Computed values

Ag2Sn (#225) by DFT-PBEsol => mean density of states in a window of roughly ±0.2 eV centred on E_F 0.382 states/eV per atom, average Fermi velocity 11.45 10⁵ m/s
AlB2-type ZrB2, at a pressure of 2.5 GPa by DFT (LDA) => mean density of states in a window of roughly ±0.2 eV centred on E_F 0.101 states/eV per atom
hcp Cd (#194), uniaxially strained by +0.8% along [0001] by DFT-r2SCAN => mean density of states in a window of roughly ±0.2 eV centred on E_F 0.205 states/eV per atom, average Fermi velocity 15.05 10⁵ m/s
rocksalt ZrC (#225), at a pressure of 2 GPa by DFT-r2SCAN => mean density of states in a window of roughly ±0.2 eV centred on E_F 0.134 states/eV per atom, direction-averaged ω_p 3.220 eV, ⟨ρλ⟩ (orientational average) 32.48 10⁻¹⁶ Ω m²
Hf3SiN4 (#221) by LDA (VWN) => mean density of states in a window of roughly ±0.2 eV centred on E_F 0.284 states/eV per atom
TaGeSi (#107) by DFT-r2SCAN => mean density of states in a window of roughly ±0.2 eV centred on E_F 0.258 states/eV per atom, average Fermi velocity 8.292 10⁵ m/s
beta-brass (CuZn) (#221) by vdW-DF => mean density of states in a window of roughly ±0.2 eV centred on E_F 0.253 states/eV per atom, average Fermi velocity 13.01 10⁵ m/s
TiRhNiAl (#99) by DFT (LDA) => mean density of states in a window of roughly ±0.2 eV centred on E_F 0.859 states/eV per atom, average Fermi velocity 3.012 10⁵ m/s
V2C (#164), using the Nb2C cell parameters by DFT-PBEsol => mean density of states in a window of roughly ±0.2 eV centred on E_F 0.840 states/eV per atom, average Fermi velocity 1.864 10⁵ m/s, direction-averaged ω_p 2.282 eV, ω_p (basal plane) 2.382 eV, bare c-axis plasma frequency ω_p,c 2.068 eV, ⟨ρλ⟩ (orientational average) 20.94 10⁻¹⁶ Ω m²
Ti2GaC MAX phase (P63/mmc), on the lattice of Ti2AlC by DFT-PBE => mean density of states in a window of roughly ±0.2 eV centred on E_F 0.335 states/eV per atom
NaTl-type LiAl, uniaxially strained by +2% along [110] by DFT-PBEsol => mean density of states in a window of roughly ±0.2 eV centred on E_F 0.173 states/eV per atom, average Fermi velocity 5.749 10⁵ m/s, direction-averaged ω_p 3.128 eV, ⟨ρλ⟩ (orientational average) 32.59 10⁻¹⁶ Ω m², total energy per atom referenced to zero strain 1.288 meV/atom, uniaxial stress (tension positive) 1.415 GPa
Li2CuGe (#216) by DFT (LDA) => mean density of states in a window of roughly ±0.2 eV centred on E_F 0.247 states/eV per atom, average Fermi velocity 9.689 10⁵ m/s, isotropic shear modulus μ (Hill approximation) 51.62 GPa, E_VRH 125.8 GPa, elastic stiffness constant C11 109.0 GPa, elastic stiffness constant C12 57.11 GPa
CsCl-type LuHg (Pm-3m) by DFT-PBEsol => mean density of states in a window of roughly ±0.2 eV centred on E_F 0.704 states/eV per atom, average Fermi velocity 5.125 10⁵ m/s, isotropic shear modulus μ (Hill approximation) 33.32 GPa, E_VRH 88.00 GPa, elastic stiffness constant C11 108.6 GPa, elastic stiffness constant C12 68.39 GPa
fcc Ir (#225), biaxial ε_∥ = +1.5%, (001) plane by DFT-PBE => mean density of states in a window of roughly ±0.2 eV centred on E_F 0.981 states/eV per atom, average Fermi velocity 7.474 10⁵ m/s, direction-averaged ω_p 10.35 eV, ω_p (basal plane) 10.41 eV, bare c-axis plasma frequency ω_p,c 10.22 eV, ⟨ρλ⟩ (orientational average) 3.749 10⁻¹⁶ Ω m² [measured: Ir (Fm-3m): product of resistivity and mean free path 3.8 10⁻¹⁶ Ω m² (film, 295 K, by Fuchs' model, Fuchs-Sondheimer fit of resistivity against thickness)]
MoGeSi (#129) by DFT-r2SCAN => mean density of states in a window of roughly ±0.2 eV centred on E_F 0.088 states/eV per atom, isotropic shear modulus μ (Hill approximation) 169.1 GPa, E_VRH 392.8 GPa, elastic stiffness constant C11 373.0 GPa, elastic stiffness constant C12 110.6 GPa, elastic stiffness constant C13 86.68 GPa
TiTaRuAl (#99) by DFT-r2SCAN => mean density of states in a window of roughly ±0.2 eV centred on E_F 1.067 states/eV per atom, average Fermi velocity 2.625 10⁵ m/s, isotropic shear modulus μ (Hill approximation) 63.36 GPa, E_VRH 167.8 GPa, elastic stiffness constant C11 324.1 GPa, elastic stiffness constant C12 87.99 GPa
Ge2SiC (P-4m2) by DFT-PBE => mean density of states in a window of roughly ±0.2 eV centred on E_F 0.057 states/eV per atom
TaWNb2 (F-43m) by DFT-PBEsol => mean density of states in a window of roughly ±0.2 eV centred on E_F 1.044 states/eV per atom, average Fermi velocity 6.148 10⁵ m/s, direction-averaged ω_p 8.630 eV, ⟨ρλ⟩ (orientational average) 4.842 10⁻¹⁶ Ω m²
CsCl-type PdCa (#221) by DFT-r2SCAN => mean density of states in a window of roughly ±0.2 eV centred on E_F 0.343 states/eV per atom, average Fermi velocity 7.054 10⁵ m/s, isotropic shear modulus μ (Hill approximation) 21.74 GPa, E_VRH 58.29 GPa, elastic stiffness constant C11 82.02 GPa, elastic stiffness constant C12 50.53 GPa
CsCl-type PdMg by DFT-r2SCAN => mean density of states in a window of roughly ±0.2 eV centred on E_F 0.410 states/eV per atom, direction-averaged ω_p 7.793 eV, ⟨ρλ⟩ (orientational average) 8.056 10⁻¹⁶ Ω m²
bcc Ba by DFT-PBEsol => mean density of states in a window of roughly ±0.2 eV centred on E_F 1.296 states/eV per atom, isotropic shear modulus μ (Hill approximation) 6.39 GPa, E_VRH 15.59 GPa, elastic stiffness constant C11 12.82 GPa, elastic stiffness constant C12 7.53 GPa, elastic stiffness constant C44 11.35 GPa [measured: shear modulus 4.8 GPa, Young's modulus 12.4 GPa (BCC, 298 K), C11 12.6 GPa (single crystal), C12 8 GPa (single crystal), C44 9.5 GPa (single crystal)]
TiHfCAs (P4/mmm) by DFT-PBEsol => mean density of states in a window of roughly ±0.2 eV centred on E_F 0.413 states/eV per atom, average Fermi velocity 5.446 10⁵ m/s, isotropic shear modulus μ (Hill approximation) 104.8 GPa, E_VRH 259.4 GPa, elastic stiffness constant C11 281.7 GPa, elastic stiffness constant C12 134.9 GPa
V3Co (#223) by DFT-PBE (remark: doubtful) => mean density of states in a window of roughly ±0.2 eV centred on E_F 0.736 states/eV per atom
silver subfluoride (Ag2F) by DFT-r2SCAN => mean density of states in a window of roughly ±0.2 eV centred on E_F 0.112 states/eV per atom, direction-averaged ω_p 4.773 eV, ω_p (basal plane) 5.620 eV, bare c-axis plasma frequency ω_p,c 2.274 eV, ⟨ρλ⟩ (orientational average) 23.55 10⁻¹⁶ Ω m², basal-plane ρλ 17.02 10⁻¹⁶ Ω m²
HfZr2NbN4 (#119) by DFT-PBE => mean density of states in a window of roughly ±0.2 eV centred on E_F 0.385 states/eV per atom
antiperovskite Ti3InC (Pm-3m) by DFT (LDA) => mean density of states in a window of roughly ±0.2 eV centred on E_F 0.673 states/eV per atom
fcc Cu, biaxial ε_∥ = -2.25%, (001) plane by DFT (LDA) => mean density of states in a window of roughly ±0.2 eV centred on E_F 0.276 states/eV per atom, average Fermi velocity 11.52 10⁵ m/s, direction-averaged ω_p 9.531 eV, ω_p (basal plane) 9.517 eV, bare c-axis plasma frequency ω_p,c 9.558 eV, ⟨ρλ⟩ (orientational average) 6.273 10⁻¹⁶ Ω m² [measured: unstrained Cu (Fm-3m): plasma energy 8.9 eV, plasma energy 9.3 eV (bulk, Drude parameter)]
hexagonal close-packed Re, +3% biaxial strain in (10-10), no Poisson relaxation by LDA+SOC => mean density of states in a window of roughly ±0.2 eV centred on E_F 0.779 states/eV per atom
InBP2 (R-3m) by DFT-PBE => mean density of states in a window of roughly ±0.2 eV centred on E_F 0.370 states/eV per atom, average Fermi velocity 9.203 10⁵ m/s
NiAl2 (#63) by DFT-PBEsol => mean density of states in a window of roughly ±0.2 eV centred on E_F 0.429 states/eV per atom, isotropic shear modulus μ (Hill approximation) 31.81 GPa, E_VRH 88.29 GPa, ν_VRH 0.388, polycrystalline longitudinal sound velocity 6.045 km s⁻¹, polycrystalline shear wave velocity 2.587 km s⁻¹
fluorite-type PtGa2, biaxial ε_∥ = -3%, (110) plane by DFT-PBE => mean density of states in a window of roughly ±0.2 eV centred on E_F 0.369 states/eV per atom, average Fermi velocity 10.64 10⁵ m/s, mean in-plane normal stress in the tension-positive convention -4.545 GPa
hcp Li (P63/mmc) by DFT-PBEsol => mean density of states in a window of roughly ±0.2 eV centred on E_F 0.489 states/eV per atom, average Fermi velocity 7.631 10⁵ m/s, direction-averaged ω_p 6.498 eV, ω_p (basal plane) 6.406 eV, bare c-axis plasma frequency ω_p,c 6.680 eV, ⟨ρλ⟩ (orientational average) 9.679 10⁻¹⁶ Ω m² [measured: Li (Im-3m): plasma energy 6.4 eV (by fitting optical data), plasma energy 6.4 eV (Drude fit to optical data)]